Simulation summary

GePb4C5 (R3m) by LDA (remark: doubtful: it includes the strain energy of another functional's geometry) -> formation energy 1.29 eV per atom
Ga6P5As (Cm) by PET-OMAD-S (machine-learned potential) -> lowest optical phonon at the zone centre (negative if imaginary) 66.12 cm⁻¹
CoNiZn8O10 (Cm) by r²SCAN -> net magnetic moment 0.05 μB per atom
MoH (P42/mmc) by SevenNet-l3i5 (machine-learned potential) (remark: doubtful: it relaxed to a cell whose proportions differ from the given one's by over 8%) -> formation energy 0.33 eV per atom
Nb2GeSn (P-6m2) by GGA-PBEsol -> density of states within about 0.2 eV of the Fermi level 0.872 states/eV per atom
In2Ga3As5 (R3m), +2% biaxial strain in the (0001) plane, other dimensions held by GFN1-xTB (tight binding) -> energy relative to the unstrained cell 7.538 meV/atom, mean in-plane stress, positive in tension 2.314 GPa
cobaltous fluoride (P42/mnm), +0.8% biaxial strain in the (001) plane by SevenNet-l3i5 (machine-learned potential) -> volume 12.3 Å³ per atom [expt.: unstrained CoF2 (P42/mnm): volume = 11.68 Å³/atom (diffraction)]
In2Al8P5Sb5 (Cm) by PET-OMAD-S (machine-learned potential) -> formation energy -0.25 eV per atom
Zn2SSe (Cm), +1.8% shear strain between [001] and [010] by GGA-PBEsol (remark: doubtful: the differences between the cells may be largely numerical noise or rounding) -> mean electron effective mass 0.13 electron masses
GaAl2BAs4 (Cm), +2.4% uniaxial strain along [100] by r²SCAN -> longest distance from As to its first shell of neighbours 2.514 Å, mean transverse strain -0.551 %
Al4PAs2Sb (Pmm2), +0.5% uniaxial strain along [001] by GGA-PBEsol -> calculated band gap 0.80 eV
BiRuO3 (R3c), +2.4% uniaxial strain along [0001] by GGA-PBEsol -> density of states within about 0.2 eV of the Fermi level 0.658 states/eV per atom, energy relative to the unstrained cell 2.628 meV/atom, uniaxial stress, positive in tension 2.980 GPa
In4GaPAs4 (I4mm) by GGA-PBE -> formation energy -0.02 eV per atom
Ti2CN (R-3m) by GFN1-xTB (tight binding) -> volume 9.5 Å³ per atom
spinel Sn3N4 (Fd-3m) by SevenNet-l3i5+D3(BJ) (machine-learned potential) -> volume 13.4 Å³ per atom
TiNb3N2 (Imm2) by LAK -> density of states within about 0.2 eV of the Fermi level 0.647 states/eV per atom
TiMoTe4 (P-6m2) by rev-vdW-DF2 -> lattice constant a 3.623 Å, lattice constant c 13.76 Å, density 6.944 g/cm³, mean distance to the nearest neighbour 2.756 Å
InGe2SbS5, freestanding sheet, +1.2% biaxial strain in its plane by GGA-PBE -> energy relative to the unstrained cell 2.332 meV/atom, mean in-plane stress, positive in tension 2.104 N/m
NdBO3 (Pnma), at 3 GPa by HSEsol -> calculated band gap 5.47 eV
CoNiCu2 (P3m1), -3% biaxial strain in the (0001) plane by PET-OMat-S (machine-learned potential) -> energy relative to the unstrained cell 25.08 meV/atom, mean in-plane stress, positive in tension -12.77 GPa
AgScO2 (I41/amd) by GGA-PBEsol -> lowest optical phonon at the zone centre (negative if imaginary) -29.30 cm⁻¹, mean electronic relative permittivity 6.652, long-wavelength refractive index (mean over directions) 2.579
β-GaS (P63/mmc) by GW (G0W0 from PBE) -> calculated band gap 2.36 eV [expt.: band gap = 2.5 eV]
W2Mo2S3Se5 (P3m1), -1.5% biaxial strain in the (0001) plane by PBE+D3(BJ) -> strain normal to the (0001) plane 0.559 %
IrRh (P4/mmm), -2.25% biaxial strain in the (001) plane by vdW-DF-cx -> lowest optical phonon at the zone centre (negative if imaginary) 170.1 cm⁻¹